Simulation summary

## H6AsNO4 [I-42d], S_N, on 1 of 4 sublattice sites
EV93 results
remark: doubtful: the cell's symmetry or starting geometry may have kept it from a lower structure
largest spin moment on one atom: 0.001 μB

## Ga2V2O7(010) surface [C2/m], slab thickness = 4.3 Å
LDA results
largest spin moment on one atom: 0.828 μB

## GdNbO4(101) surface [I4_1/a], slab thickness = 9.4 Å
PBEsol results
largest spin moment on one atom: 6.877 μB

## double perovskite La2CoPtO6
optB88-vdW results
largest spin moment on one atom: 2.373 μB
measured: ordered moment 2.8 μB (monoclinic double perovskite, for Co, 12 K, neutron powder diffraction)

## trirutile Ta2VO6
PBEsol results
remark: not the ground state; doubtful: the moment doesn't fit the electron count, so bands are partly filled on this k-mesh
largest spin moment on one atom: 1.951 μB

## LaMn3Ge2 [P6_3/mmc], Cu_Mn (7-fold site), x_Cu = 4.17%
r²SCAN results
largest spin moment on one atom: 3.804 μB

## Cr2Pt6B [Fm-3m], (111) surface, 4.6 Å film
PBEsol results
remark: doubtful: the result may have an error that comes from the set-up or the analysis
largest spin moment on one atom: 3.130 μB

## BaCoTe2O8(100) surface [C2/m], slab thickness = 8.4 Å
HLE16 results
largest spin moment on one atom: 1.958 μB

## GdTlSe2 [R-3m]
PBEsol results
largest spin moment on one atom: 6.934 μB

## theta-Al2O3, Re_Al (4-fold site), x_Re = 12.5%
PBEsol results
remark: doubtful: two programs disagree under PBEsol
largest spin moment on one atom: 1.069 μB

## VSnS4 [Pmn2_1]
HSE06+D3(BJ) results
largest spin moment on one atom: 1.095 μB

## chalcopyrite CuGaS2, Sc_Cu, on 1 of 10 sublattice sites
r2SCAN+rVV10 results
largest spin moment on one atom: 0.660 μB